Calculated properties

Compound	Symmetry	System	Theory	Computed minimum direct energy gap [eV]	experimental value
zinc-blende CdTe	F-43m	+2.4% uniaxial strain along [110]	GW (G₀W₀@PBE)	1.228	unstrained CdTe (β, F-43m): band gap 1.44 eV (300 K)
ordered SbCl₀.₅Br₂.₅	Amm2	-	GGA-PBE	2.875	-
2H-Si₀.₅Ge₀.₅	-	uniaxial ε_[11̄00] = +2%, ε_⊥ = 0	HSE06@PBE	0.728	-
MgGeN2	P3m1	-2.25% biaxial strain in the (0001) plane	GGA-PBEsol	0.347	MgGeN2 (Pna21): band gap 4.28 eV (film, optical transmittance)
InGa2Al3N6	Cm	at 8 GPa	HSE06@PBE	3.400	-
Al₂GaInN₄	P3m1	-	HSE06	2.311	-
CaAl2ZrO6	P4/mmm	-	HSE06@PBE	4.390	-
Ga₂Sc₂YN₅	Imm2	-	PBEsol0	2.718	-
Li₂K₄AsP	Amm2	(001) in-plane biaxial strain of -3%	optB88-vdW	1.160	-
SnGeSi₂O₈	Immm	-1% uniaxial deformation along [100]	PBE0@PBE	5.344	-
SnCdO₂	P4mm	pressure: 2 GPa	r2SCAN+D3(BJ)	1.247	-
MgZn3O4	Amm2	-1% uniaxial strain along [010]	WC	1.210	Mg0.25Zn0.75O (alloy, wurtzite, P63mc): band gap 3.8 eV (film, 300 K, optical absorption)
HgCdCs₂Cl₆	Fm3̄m	-	PBE+SOC	0.765	-
ordered ZnS₀.₅Se₀.₅	P4̄m2	(001) in-plane biaxial strain of +3%	HSE06@PBE	2.319	-
ordered ZnSe₀.₅Te₀.₅	R3m	-	HSE06@PBE	1.398	ZnSe0.5Te0.5 (alloy, F-43m): band gap 2.12 eV
MoW₃S₇Se	P3m1	(0001) in-plane biaxial strain of +1%	HSE06@PBE	1.467	-